When monoclinic AlGaS$_{2}$Se (space group Cm) (+2.4% uniaxial deformation along [010], cell otherwise fixed) is calculated with GW (G0W0@HSE06), the computed band gap is 3.6 eV.

We ran r2SCAN meta-GGA on CdTlPSe (space group R3m) (remark: doubtful: the gap is so narrow that the bands may be crossed or inverted) and found that its computed band gap is 0.1 eV.

We ran WC on tetragonal ZnNiPtTi (space group I$\bar{4}$m2) (uniaxial strain ε = -2.25% along [100]) and found that its computed band gap is 0.0 eV.

When tetragonal NiCoLaAs$_{2}$ (space group I$\bar{4}$m2) (uniaxial strain ε = -3% along [001]) is calculated with PBEsol+DMFT, the computed band gap is 0.0 eV.

When tetragonal ZnCdMg$_{2}$O$_{4}$ (space group P$\bar{4}$m2) is calculated with HSE06 hybrid DFT, the computed band gap is 2.9 eV.

We ran DFT (PBEsol) on tetragonal AgNiTe (space group P4/nmm) and found that its computed band gap is 0.0 eV.

We ran PBEsol+DMFT on tetragonal Mo$_{2}$SrO$_{4}$ (space group I4$_{1}$/amd) (remark: doubtful: the run may have ended in a false, metastable or unconverged electronic or spin state) and found that its computed band gap is 0.0 eV.

We ran HSE06 hybrid DFT on Lu2PdAg (space group P4/mmm) (+0.5% uniaxial strain along [110]) and found that its computed band gap is 0.0 eV.

When L21 AlCo$_{2}$Mn ((111) in-plane biaxial strain of +2.4%, no out-of-plane cell relaxation) is calculated with PBEsol+SOC, the computed band gap is 0.0 eV.

When rhombohedral KFrF$_{2}$ (space group R$\bar{3}$m) (-3.6% (0001) biaxial strain) is calculated with CAM-B3LYP, the computed band gap is 10.1 eV.

When orthorhombic ordered AlAs$_{0.8}$Sb$_{0.2}$ (space group Imm2) is calculated with HSE06 hybrid DFT, the computed band gap is 1.5 eV.

We ran HSE06 hybrid DFT on orthorhombic ordered AlP$_{0.6}$Sb$_{0.4}$ (space group Imm2) and found that its computed band gap is 0.9 eV.

When tetragonal Ag$_{5}$Hf (space group P4/mmm) is calculated with r²SCAN+rVV10, the computed band gap is 0.0 eV.

We ran r2SCAN meta-GGA on Sc2Co3Ga (space group R-3m) and found that its computed band gap is 0.0 eV.

We ran WC on CsHTe3 (space group P21) and found that its computed band gap is 0.9 eV.

We ran HSE06 hybrid DFT on cubic FeAlSc$_{6}$O$_{2}$ (space group Fm$\bar{3}$m) and found that its computed band gap is 0.0 eV.

We ran vdW-DF-cx on trigonal CdMg$_{2}$O$_{3}$ (space group P$\bar{3}$m1) (+1.6% (10$\bar{1}$0) biaxial strain) and found that its computed band gap is 1.9 eV.

When rhombohedral LiBrF$_{2}$ (space group R$\bar{3}$m) is calculated with DD-RSH-CAM, the computed band gap is 4.7 eV.

When tetragonal In$_{4}$PdNi (space group P4/mmm) is calculated with HSE06 hybrid DFT, the computed band gap is 0.0 eV.

We ran r²SCAN0 on gamma-Ni$_{2}$SiO$_{4}$ ((111) in-plane biaxial strain of +3%, no out-of-plane cell relaxation) and found that its computed band gap is 6.1 eV.

When monoclinic Al$_{2}$BaO$_{4}$ (space group C2) is calculated with AM05, the computed band gap is 4.1 eV. In experiments on Al2BaO4 (P63), the optical gap is 6.5 eV (roughly, at 10 K, by ultraviolet excitation spectroscopy, on a powder).

We ran MS2 on NaKTe (space group F-43m) and found that its computed band gap is 2.6 eV.

We ran vdW-DF-cx on hexagonal AlAuLa (space group P$\bar{6}$2m) (using the LaNiAl cell parameters) and found that its computed band gap is 0.0 eV.

When monoclinic Sb$_{2}$SO$_{6}$ (space group C2/c) is calculated with HSE06 hybrid DFT, the computed band gap is 4.4 eV.